Computed values

1. cubic antiperovskite Mg3NSb, 15 GPa: TM cell volume per atom 14.2 Å^3/atom
2. fluorite CaF2, -0.75% strain applied along the [110] axis: r2SCAN (remark: without LO-TO splitting) ω_max(Γ) 331 cm⁻¹ [observed: unstrained CaF2 (fluorite, Fm-3m): highest zone-centre phonon 320 cm⁻¹ (Raman spectroscopy)]
3. ZrIrCuIn (F-43m, No. 216): optB86b-vdW near-Fermi-level density of states (DOS, window half-width ≈ 0.2 eV) 0.722 states/eV per atom, average band velocity magnitude at EF 3.652 10⁵ m/s
4. B2 YRh (Pm-3m, No. 221): PET-OMAD-S (machine-learned potential) polycrystalline longitudinal sound velocity 4.295 km s⁻¹, aggregate shear-wave velocity VS 1.948 km s⁻¹, Debye temperature ΘD from the average sound velocity 243.8 K
5. ordered Al0.25Ga0.75P (Amm2, No. 38): PBEsol cell volume per atom 21.3 Å^3/atom
6. hcp Sc: PBEsol electron-phonon resistivity at 300 K 40.1 micro-ohm cm [observed: resistivity 61 μΩ cm (hcp)]
7. Mo3SSe2Te3 (P3m1, No. 156): HSE06 (remark: doubtful: it includes the strain energy of another functional's geometry) formation energy per atom -0.26 eV atom⁻¹
8. Sr2AlNbO6 (Fm-3m), +1% biaxial strain in the (110) plane: LDA strain-induced change in total energy 2.583 meV per atom, average of the two in-plane principal stresses (tension taken as positive) 3.819 GPa
9. BaLaZnNbO6 (P1): PBEsol calculated lowest direct band-gap energy E_dir 3.217 eV
10. MgInAlO4 (R3m), +2% uniaxial strain along [0001]: HSE06 calculated band gap 4.22 eV
11. Y4LaAl5 (P4/mmm): PBEsol lowest zone-center optical phonon frequency (negative if imaginary) 64.57 cm⁻¹, phonon-limited in-plane resistivity ρab at room temperature 32.10 micro-ohm cm, phonon-limited resistivity along the c axis at room temperature 57.43 micro-ohm cm, electron-phonon mass enhancement parameter λ 0.266, electronic mean free path at room temperature 8.202 nm
12. Ti3AlN4 (Pm-3m, No. 221): PBEsol polycrystalline longitudinal sound velocity 10.32 km s⁻¹, aggregate shear-wave velocity VS 6.169 km s⁻¹, Debye temperature ΘD from the average sound velocity 972.2 K
13. HgP2 (P63/mmc), at 4 GPa: rVV10 lowest zone-center optical phonon frequency (negative if imaginary) 21.14 cm⁻¹
14. Ag2Cu3Ge (R-3m, No. 166): r2SCAN+SOC near-Fermi-level density of states (DOS, window half-width ≈ 0.2 eV) 0.298 states/eV per atom
15. MoRh (P4/mmm): HISS cell volume per atom 14.1 Å^3/atom
16. InAlS3 (C2/m): rVV10 bulk elastic modulus 32 GPa